First-principles data

HgZn4SSe4 in R3m, +1% biaxial strain in the (10-10) plane, other dimensions held
functional: HSE06
remark: without LO-TO splitting
top optical phonon: 307 cm-1

Ag2CdS4 in I41/a
functional: PBEsol
volume: 19.4 Å³/atom

KO (dipotassium peroxide) in #187
functional: HSE06
volume: 18.8 Å³/atom
lab value: KO (Cmce): volume = 19.10 Å³/atom (diffraction)

KSmSe2 in #166, at 0.5 GPa
functional: PBEsol+SOC
net moment: 1.24 μB/atom

AsSeCl in #156
functional: HSE06+D3
remark: without LO-TO splitting
top optical phonon: 289 cm-1

CdZnGeSe4 in #82
functional: r²SCAN
static permittivity: 10.2

PtAlSn in #216
functional: HSE06
lowest optical phonon at the zone centre (negative if imaginary): 167.0 cm⁻¹

TaRuSb in F-43m, +3.6% uniaxial strain along [001]
functional: PBEsol
energy relative to the unstrained cell: 14.04 meV/atom
uniaxial stress, positive in tension: 6.571 GPa